DFT results

formula	symmetry	system	theory	remark	result	observed
orthorhombic Y3Ni4Sn2Ge2	Immm	-	GGA-PBE	-	a-axis length 4.175 angstrom; unit-cell parameter b 6.957 angstrom; unit-cell parameter c 13.95 angstrom	-
NiAs-type platinum monobismuthide	-	-	GGA-PBEsol	-	a-axis length 4.366 angstrom; unit-cell parameter c 5.485 angstrom; ρ_calc 14.82 g/cm^3; average nearest-neighbor distance 2.806 angstrom; shortest Pt–X distance (X any atom) 2.742 angstrom	a = 4.314, c = 5.493 Å (295 K, powder X-ray diffraction)
rhombohedral Na2Mn3VO8	R-3m	at 8 GPa	GGA-PBEsol	-	a-axis length 5.831 angstrom; unit-cell parameter c 14.47 angstrom; ρ_calc 4.557 g/cm^3; average nearest-neighbor distance 1.942 angstrom; min. V–1NN distance 1.946 angstrom; longest V bond length in the first coordination shell 1.946 angstrom	-
CdI2-type platinum(IV) selenide	-	-2% uniaxial strain along [1-100]	PBE+D3(BJ)	-	a-axis length 3.723 angstrom; unit-cell parameter c 4.855 angstrom; ρ_calc 9.932 g/cm^3; average nearest-neighbor distance 2.512 angstrom; min. Pt–1NN distance 2.512 angstrom; longest Pt bond length in the first coordination shell 2.526 angstrom	unstrained PtSe2 (CdI2 type, P-3m1): a = 3.732, c = 5.072 Å; unstrained PtSe2 (P-3m1): density = 9.53 g/cm³
orthorhombic SrSnS3	Amm2	at 1.5 GPa	GGA-PBE	-	a-axis length 5.233 angstrom; unit-cell parameter b 7.486 angstrom; unit-cell parameter c 6.342 angstrom; ρ_calc 4.044 g/cm^3; average nearest-neighbor distance 2.660 angstrom; min. Sn–1NN distance 2.539 angstrom	-
tetragonal CoPt2Ni3Si6	P4mm	-0.5% biaxial strain in the (001) plane	GGA-PBEsol	-	a-axis length 3.212 angstrom; unit-cell parameter c 14.33 angstrom; ρ_calc 8.916 g/cm^3; average nearest-neighbor distance 2.329 angstrom; min. Si–1NN distance 2.238 angstrom; longest Si bond length in the first coordination shell 2.802 angstrom	-
cubic NiIrZnSi	F-43m	at 6 GPa	GGA-PBE	-	a-axis length 5.860 angstrom; ρ_calc 11.37 g/cm^3; average nearest-neighbor distance 2.537 angstrom; Ir-site bond length averaged over the 8 nearest neighbours 2.537 angstrom	-
tungsten(IV) sulfide (WS2)	-	isolated sheet	GGA-PBEsol	-	a-axis length 3.146 angstrom; average nearest-neighbor distance 2.399 angstrom; thickness between the outermost atoms 3.136 angstrom; min. W–1NN distance 2.399 angstrom; longest W bond length in the first coordination shell 2.399 angstrom	-
CdSnF6	R-3	+3% biaxial strain in the (0001) plane	GGA-PBE	doubtful	a-axis length 5.812 angstrom	unstrained CdSnF6 (R-3): a = 5.37, c = 14.47 Å (diffraction)
trigonal Ta2NbCrN4	P3m1	+1.2% biaxial strain in the (0001) plane	GGA-PBE	doubtful	a-axis length 3.233 angstrom; unit-cell parameter c 11.15 angstrom; ρ_calc 9.266 g/cm^3; average nearest-neighbor distance 1.960 angstrom; min. N–1NN distance 1.867 angstrom; longest N bond length in the first coordination shell 2.161 angstrom	-
beta-lithium orthophosphate	Pmn2_1	+0.75% biaxial strain in the (100) plane	GGA-PBE	-	a-axis length 6.115 angstrom; unit-cell parameter b 5.314 angstrom; unit-cell parameter c 4.935 angstrom; ρ_calc 2.398 g/cm^3; average nearest-neighbor distance 1.707 angstrom; min. P–1NN distance 1.559 angstrom	Li3PO4 (Pmn21): a = 6.115, b = 5.234, c = 4.845 Å (on the paper's own axes); unstrained Li3PO4 (lithiophosphate, Pmn21): density = 2.46 g/cm³ (measured specific gravity)
Sc3InGa2N6	Cm	-1.5% biaxial strain in the (001) plane	GGA-PBEsol	-	a-axis length 15.88 angstrom; unit-cell parameter b 3.102 angstrom; unit-cell parameter c 5.473 angstrom; ρ_calc 6.151 g/cm^3; average nearest-neighbor distance 2.156 angstrom; min. Ga–1NN distance 2.116 angstrom	-
monoclinic hafnium titanate (HfTiO4)	C2/m	-	GGA-PBEsol	-	a-axis length 10.80 angstrom; unit-cell parameter b 3.918 angstrom; unit-cell parameter c 7.693 angstrom; ρ_calc 6.327 g/cm^3; average nearest-neighbor distance 1.945 angstrom; lattice angle β of the conventional cell 110.6 °	HfTiO4 (Pbcn): density = 7.21 g/cm³
hexagonal ScYO3	P6_3/mmc	-	GGA-PBE	-	a-axis length 3.601 angstrom; unit-cell parameter c 12.74 angstrom; ρ_calc 4.221 g/cm^3; average nearest-neighbor distance 2.193 angstrom; min. O–1NN distance 2.079 angstrom; longest O bond length in the first coordination shell 2.272 angstrom	ScYO3 (perovskite, Pnma): density = 4.931 g/cm³ (from unit-cell volume)
MgCo2O3	P3m1	at 16 GPa	GGA-PBEsol	-	a-axis length 3.120 angstrom; unit-cell parameter c 7.174 angstrom; ρ_calc 5.220 g/cm^3; average nearest-neighbor distance 1.861 angstrom	-
W3MoS2Te6	Pm	+2% biaxial strain in the (001) plane	PBE+D3(BJ)	-	a-axis length 6.372 angstrom; unit-cell parameter b 3.432 angstrom; unit-cell parameter c 12.82 angstrom; ρ_calc 8.754 g/cm^3; average nearest-neighbor distance 2.594 angstrom; min. Mo–1NN distance 2.414 angstrom	-